Computed values

MS2 run on fluorite-type praseodymium dihydride finished: unit cell dimension a = 5.515 angstrom [measured: a = 5.515 Å (face-centred cubic)]
r2SCAN+D3 run on tetragonal Au2 Hf1 (I4/mmm, no. 139) finished: unit cell dimension a = 3.532 angstrom, lattice constant c = 8.693 angstrom [measured: a = 3.527, c = 8.663 Å (MoSi2 type)]
BLYP run on orthorhombic tetrapotassium hexaniobate (Pna21, no. 33) finished: volume = 17 Å3/atom [measured: volume = 15.55 Å³/atom (diffraction)]
r2SCAN run on orthorhombic perovskite scandium aluminate finished: unit cell dimension a = 5.220 angstrom, unit-cell edge length b = 7.206 angstrom, lattice constant c = 4.926 angstrom [measured: a = 5.232, b = 7.205, c = 4.937 Å (283 K, diffraction, on the paper's own axes)]
revPBE+D3 run on alpha-AgGaO2 (R-3m) finished: unit cell dimension a = 2.997 angstrom, lattice constant c = 18.732 angstrom [measured: a = 2.989, c = 18.523 Å (3-layer polytype, powder XRD)]
DD-RSH-CAM with spin-orbit coupling run on PbFCl-type bismuth oxybromide, geometry from r2SCAN plus rVV10 nonlocal correlation finished: calculated minimum direct energy gap = 3.33 eV [measured: smallest direct gap = 3.0 eV (293 K, optical absorption)]
G0W0@HSE06 run on tetragonal manganese germanium diphosphide (I-42d, no. 122), geometry: r2SCAN finished: calculated minimum direct energy gap = 2.52 eV
vdW-DF3-opt2 run on monoclinic beryllium hexaaluminate (P21/c, no. 14) finished: unit cell dimension a = 8.965 angstrom, unit-cell edge length b = 13.889 angstrom, lattice constant c = 9.599 angstrom, angle β between lattice vectors a and c = 90.02 degrees